Simulation summary

At the DFT-HSE06 level, HfCu2P2 (P-3m1) shows a formation energy of -0.7 eV per atom.
According to DFT (LDA), SnGe5N8 (F-43m) ((001)-plane biaxial strain: +0.8%) has a volume of 10 Å³ per atom.
According to DFT-HSE06, indium(III) oxide (In2O3) (C2/m) (uniaxial strain ε = +1.5% along [100]) has a computed band gap of 2.1 eV. Experimentally, unstrained In2O3 (Ia-3) has a band gap of 2.8 eV (indirect).
At the DFT-r2SCAN level, MoTiC (Cm) shows a formation energy of -0.6 eV per atom.
At the DFT (LDA) level, W2TaB6 (R-3m) (uniaxial strain ε = -1% along [11-20]) shows a density of states within about 0.2 eV of the Fermi level of 0.306 states/eV per atom.
At the DFT-PBEsol level, PbYO2Cl (I4mm) shows a static dielectric constant of 25.
According to PBEsol+DMFT, NiPdCaP2 (I-4m2) (uniaxial strain ε = +1.2% along [001]) has a largest lasting moment of a d shell in the paramagnet of 0.103 μB, a largest instantaneous moment of a d shell of 0.973 μB and a mass enhancement of the quasiparticles of 1.246.
According to DFT-r2SCAN, antiperovskite SnSr3O has a formation energy of -1.7 eV per atom.
According to DD-PBE0, ScGaCs2O4 (P2/m) has a computed band gap of 4.1 eV.
At the DFT-PBEsol level, Zn4HgSTe4 (R3m) shows an elastic constant C44 of 19.05 GPa, a Poisson's ratio (Hill average) of 0.319, a longitudinal speed of sound in a polycrystal of 3.582 km/s, a transverse speed of sound in a polycrystal of 1.848 km/s and an elastic Debye temperature of 204.5 K.
According to HSE12s, Cd3SbClI2 (Pm) has a bulk modulus of 17 GPa.
According to DFT-r2SCAN, Ta2Ca4O9 (P6_3/m) has a mean electron effective mass of 1.46 electron masses.
According to DFT-PBEsol, In2ZnTi (P4/mmm) (at the lattice parameters of ScZnIn2) (remark: doubtful: differences from other cells or methods may come from unequal k-meshes, smearings or other settings) has a lowest optical phonon at the zone centre (negative if imaginary) of 81.11 cm⁻¹.
According to DFT (LDA), Cu4SiP (R-3m) has a density of states within about 0.2 eV of the Fermi level of 0.378 states/eV per atom.
At the DFT-PBEsol level, hafnium titanate (HfTiO4) (I-4m2) shows a mean electronic relative permittivity of 5.421, a long-wavelength refractive index (mean over directions) of 2.328 and a birefringence (extraordinary less ordinary index) of -0.143. Experimentally, HfTiO4 (orthorhombic, Pbcn) has a refractive index of 2.2 (film, at 550 nm, annealed, XPS Hf:Ti 0.38:0.62).
At the DFT-HSE06 level, NiMgP (P-6m2) shows a computed band gap of 0.0 eV.
At the BEEF-vdW level, TlAlF4 (P4/mmm) shows a formation energy of -3.1 eV per atom.
At the DFT (LDA) level, NaRb5C2O6F2 (Pm) shows a computed band gap of 3.0 eV.
According to DFT-PBEsol, SnCs2BrI3 (Immm) has a hole mass (harmonic mean over directions) of 0.114 m_e, a shear modulus (Hill average) of 5.24 GPa, a Young's modulus (Hill average) of 13.95 GPa, a Poisson's ratio (Hill average) of 0.332 and a longitudinal speed of sound in a polycrystal of 2.218 km/s.
At the DFT-r2SCAN level, WIn6O12 (R-3) ((0001)-plane biaxial strain: +3%) shows a volume of 13 Å³ per atom. As measured, unstrained WIn6O12 (R-3) has a volume of 12.19 Å³/atom (diffraction).
At the BEEF-vdW level, Sn3CuBa (I4mm) ((100)-plane biaxial strain: +0.5%) shows a volume of 28 Å³ per atom.
According to CHGNet 0.3.0+D3(BJ) (machine-learned potential), BiSbGeO5 (Cm) (+2.4% axial strain along [001] at fixed cross-section) has an energy relative to the unstrained cell of 2.603 meV/atom and a uniaxial stress, positive in tension of 2.236 GPa.
At the PET-OMat-S (machine-learned potential) level, AuRh3Ti2 (P2/m) shows a highest zone-centre vibration of the computed cell of 271.7 cm⁻¹.
At the r2SCAN+SOC level, Rh6AlSi4 (P-6m2) shows a volume of 14 Å³ per atom.
At the rVV10 level, ScGe2SbSe5 (P3m1) shows a volume of 26 Å³ per atom.
At the HSE06+D3 level, Se3S (P1) shows a highest zone-centre vibration of the computed cell of 414.0 cm⁻¹ and an energy of mixing from S and Se in the C2221 structure of 20.78 meV/atom.
At the DFT-PBEsol level, AlInCaCl2F4 (C2) shows a longitudinal speed of sound in a polycrystal of 3.300 km/s, a transverse speed of sound in a polycrystal of 1.586 km/s and an elastic Debye temperature of 195.0 K.
According to HISS, B2 CuPd ((111)-plane biaxial strain: -1.5%) has a density of states within about 0.2 eV of the Fermi level of 0.177 states/eV per atom, a mean Fermi velocity of 11.06 10⁵ m/s, an energy relative to the unstrained cell of 6.233 meV/atom and a mean in-plane stress, positive in tension of -4.997 GPa.
According to WC, GaAlNAs (R3m) has a density of states within about 0.2 eV of the Fermi level of 0.146 states/eV per atom.
According to DFT-PBEsol, PtV3N (Pm-3m) has a formation energy of -0.9 eV per atom.
At the r2SCAN+rVV10 level, kesterite CZTSe (I-4) (at 3 GPa) shows a computed smallest direct gap of 0.190 eV. Measurements on Cu2ZnSnSe4 (I-4) at ambient pressure find a band gap of 1.04 eV.
At the RPA@r2SCAN level, GaZnTiMg (Pmmm) shows a formation energy of -0.3 eV per atom.